GGA-PBEsol run on VMn (Pm-3m) finished: bulk modulus K = 266 GPa
rSCAN run on titanium trialuminide (P4/mmm), in the unit cell of CoAl3 (remark: doubtful) finished: mean Fermi velocity ⟨vF⟩ = 4.060 10⁵ m/s
RPBE run on zinc-blende carborundum, biaxial ε∥ = +4.5%, (110) plane finished: hole effective mass (harmonic mean over directions) = 0.487 m_e, energy difference ΔE with respect to the unstrained lattice = 65.39 meV atom⁻¹, avg. in-plane stress (+ = tension) = 20.27 GPa; vs experiment: unstrained SiC (3C, F-43m): hole mass 0.45 m_e
HSE06@PBE run on Li2CaPbO4 (I-42m) finished: calculated Eg (direct) = 3.083 eV
GGA-PBEsol run on B2AlP2As (P3m1) finished: mean atomic volume = 14.5 Å^3/atom
GGA-PBEsol run on GaAl2P2As (P3m1) finished: E_form = -0.48 eV per atom
GGA-PBEsol run on ordered Ga0.5Al0.5P (P-4m2) finished: bulk modulus K = 86 GPa
MEAM (force field) run on Cu3Au-type PtCu3, +2.4% uniaxial deformation along [001], cell otherwise fixed finished: lowest optical phonon frequency at Γ (imaginary shown as negative) = 98.17 cm-1
GW (G0W0@PBE) run on lithium sulphide (Fm-3m), in the unit cell of Li2Se finished: calculated VBM–CBM gap = 5.13 eV
HSE06@PBE run on B2AsSb (R3m), ε_biax = +4.5% in the (11-20) plane, all other strains zero finished: calculated VBM–CBM gap = 1.00 eV
r²SCAN run on gold (Fm-3m) finished: electrical resistivity at 300 K = 2.9 micro-ohm cm; vs experiment: resistivity 2.22 μΩ cm (fcc)
GGA-PBEsol run on RuO2 (P42/mnm), at 1.5 GPa finished: mean atomic volume = 10.2 Å^3/atom; vs experiment: RuO2 (P42/mnm) at ambient pressure: volume 10.45 Å³/atom (diffraction)
MACE-MPA-0 (machine-learned potential) run on LaAl2Ge2 (P-3m1), uniaxial strain ε = +2% along [0001] finished: mean atomic volume = 22.8 Å^3/atom; vs experiment: unstrained LaAl2Ge2 (P-3m1): volume 22.43 Å³/atom (diffraction)
r²SCAN run on hcp Re (P63/mmc), +2.4% biaxial strain in the (0001) plane finished: mean atomic volume = 15.2 Å^3/atom; vs experiment: unstrained Re (P63/mmc): volume 14.71 Å³/atom (diffraction)
MACE-MPA-0 (machine-learned potential) run on ZrTaC2 (P4/mmm) finished: mean atomic volume = 12.1 Å^3/atom
r²SCAN run on TiSiC2 (P3m1), uniaxial strain ε = +1% along [1-100] finished: mean atomic volume = 11.7 Å^3/atom